Calculated properties

- AlBiLaO6Ru in R3, no. 146: PBEsol calculated band gap 0.00 eV
- NiCu2Pt in P4/mmm, on the lattice of NiCu2In: r2SCAN-L calculated band gap 0.00 eV
- Cl4MgRb2 in I4/mmm, no. 139: B3LYP calculated band gap 6.55 eV
- CdSe3TeZn3 in Pmm2, no. 25, +2.4% uniaxial strain along [010]: HISS+SOC calculated band gap 1.95 eV
- CGa2NTi4 in P-3m1, no. 164: HSE06 calculated band gap 0.00 eV
- Ta2Zr2VN5 in P-6m2: LDA calculated band gap 0.00 eV
- Zn3Sc2Os in P4/mmm, on the lattice of Mg3Sc2Os: WC calculated band gap 0.00 eV
- SrWS4 in I41/a, on the lattice of CaWS4: HSE06 calculated band gap 1.91 eV
- bismuth niobate in C2/c, no. 15, -1% biaxial strain in the (001) plane: HSE06 calculated band gap 3.73 eV [expt.: unstrained BiNbO4 (phase not stated): band gap 2.6 eV]
- ZrSi2 in Cmcm, +1.5% uniaxial strain along [100]: HSE06 calculated band gap 0.00 eV [expt.: unstrained ZrSi2 (Cmcm): band gap 0 eV (metallic, no gap)]
- C15 Ir2La, on the lattice of NdIr2: rMS-RPBEl calculated band gap 0.00 eV [expt.: unstrained Ir2La (Fd-3m): band gap 0 eV (a metal, no gap)]
- AgBr2KLi3N in R3m, no. 160: HSE06 calculated band gap 0.34 eV
- GeV in P213, no. 198, on the lattice of RuGe: LDA+SOC calculated band gap 0.00 eV
- Zn2TeSe in Cm: HSE12 calculated band gap 2.23 eV [expt.: ZnSe0.5Te0.5 (alloy, F-43m): band gap 2.3 eV]
- wurtzite-derived Mg2SbN3 in Cmc21, -2.4% uniaxial strain along [001], other dimensions held: r2SCANh calculated band gap 2.69 eV
- AgCr2O8Sc in I-4m2, no. 119, at 7.5 GPa: DD-r2SCANH calculated band gap 1.49 eV
- ReOs in Pmma: PBEsol calculated band gap 0.00 eV
- Na4Sb2Zn in R-3m, no. 166: DD-RSH-CAM calculated band gap 1.46 eV
- sodium zinc arsenate in I-4, no. 82, -1% uniaxial strain along [100]: HSEsol calculated band gap 4.91 eV
- AsCuLa2S5 in Ima2, no. 46, on the lattice of La2CuSbS5: HISS calculated band gap 2.94 eV
- Si7Sn in I-42m, no. 121, -2% biaxial strain in the (001) plane: HSE03 calculated band gap 0.64 eV
- AlB2N3 in Cm, -3% uniaxial strain along [100], other dimensions held: PBE0 calculated band gap 4.67 eV
- cadmium diarsenide in I4122, no. 98, +0.8% uniaxial strain along [001]: r2SCAN50 calculated band gap 3.08 eV [expt.: unstrained CdAs2 (I4122): band gap 1.0 eV (approximate value, crystalline)]
- LaHTeSe in Pm: HSE06+D3 calculated band gap 2.52 eV
- PbSe2Zn in Cm, no. 8, on the lattice of CdZnSe2: BEEF-vdW calculated band gap 1.31 eV
- potassium thiotellurite in Cc, no. 9, on the lattice of Ag2TeS3: HSE06 calculated band gap 1.67 eV
- CdCu2SeSnTe3 in Cm, no. 8, +3% uniaxial strain along [010]: PBEsol calculated band gap 0.00 eV
- Hf2O4PbS2Sr in Cm, no. 8: HSE06 calculated band gap 2.98 eV
- bismuth selenide in R-3c, no. 167: optPBE-vdW calculated band gap 0.78 eV [expt.: Bi2Se3 (quintuple-layer structure, R-3m): band gap 0.3 eV (ARPES)]
- SSnTe7Zr3 in P3m1, no. 156, -3.6% biaxial strain in the (0001) plane: M06-SX calculated band gap 0.00 eV
- BrNa2O6Sc in R-3, no. 148, on the lattice of Na2ScO6I: HSE06 calculated band gap 2.49 eV
- HfZr2 in P-6m2, no. 187: HSE06 calculated band gap 0.00 eV [expt.: HfZr2 (phase not stated): band gap 0 eV (a metal, no gap)]